compound & space group & system & functional & remark & ω$_{max}$(Γ) [cm^-1] & measured \\
\hline
trigonal silver gallium sulfide & P3m1 & - & DFT-r2SCAN & without LO-TO splitting & 367 & AgGaS2 (I-42d): highest zone-centre phonon 368 cm⁻¹ (a transverse E mode) \\
tetragonal PtLaAg & P4/nmm & - & MACE-MPA-0 (machine-learned potential) & without LO-TO splitting & 119 & - \\
rhombohedral Lu$_2$C$_3$N$_6$ & R32 & (10$\bar{1}$0) in-plane biaxial strain of +2.25% & DFT-PBEsol & without LO-TO splitting & 2044 & unstrained Lu2C3N6 (R-3c): highest zone-centre phonon 2080 cm⁻¹ (infrared) \\
tetragonal NbRb$_2$SeCl$_5$ & I4mm & at 6 GPa & DFT-PBEsol & without LO-TO splitting & 363 & - \\
ZrPtCoZn & I-4m2 & - & HSEsol & without LO-TO splitting & 223 & - \\
rhombohedral Au$_3$Sr$_2$Ge & R$\bar{3}$m & (0001) in-plane biaxial strain of -0.75% & MACE-MPA-0 (machine-learned potential) & without LO-TO splitting & 124 & - \\
rhombohedral BiTl$_3$Se$_3$ & R3m & - & DFT-r2SCAN & without LO-TO splitting & 182 & - \\
orthorhombic AuPtBa$_2$ & Amm2 & at 3 GPa & DFT-r2SCAN & without LO-TO splitting & 117 & - \\
Pt5GaP & P4/mmm & - & DFT-HSE06 & without LO-TO splitting & 353 & - \\
rhombohedral MgSe$_2$ & R$\bar{3}$m & (0001) in-plane biaxial strain of +2.4% & DFT-HSE06 & without LO-TO splitting & 295 & - \\
trigonal ZnMg$_3$Si$_2$O$_8$ & P$\bar{3}$m1 & - & rigid-ion Morse (force field) & without LO-TO splitting & 886 & - \\
tetragonal HgAu$_2$SiTe$_4$ & I$\bar{4}$2m & - & DFT-PBEsol & without LO-TO splitting & 322 & - \\
B2 NiMn & Pm-3m & +4.5% uniaxial strain along [001], other dimensions held & DFT-HSE06 & without LO-TO splitting & 236 & - \\
CsCl-type LiPd & - & - & optB88-vdW & without LO-TO splitting & 371 & - \\
trigonal ZnCdMg$_2$O$_4$ & P3m1 & - & DFT-PBEsol & without LO-TO splitting & 615 & - \\
tetragonal GeSi$_3$ & I$\bar{4}$2d & - & MACE-MPA-0 (machine-learned potential) & without LO-TO splitting & 400 & Si0.75Ge0.25 (diamond-type random alloy, Fd-3m): highest zone-centre phonon 502 cm⁻¹ (film, 300 K, Raman scattering) \\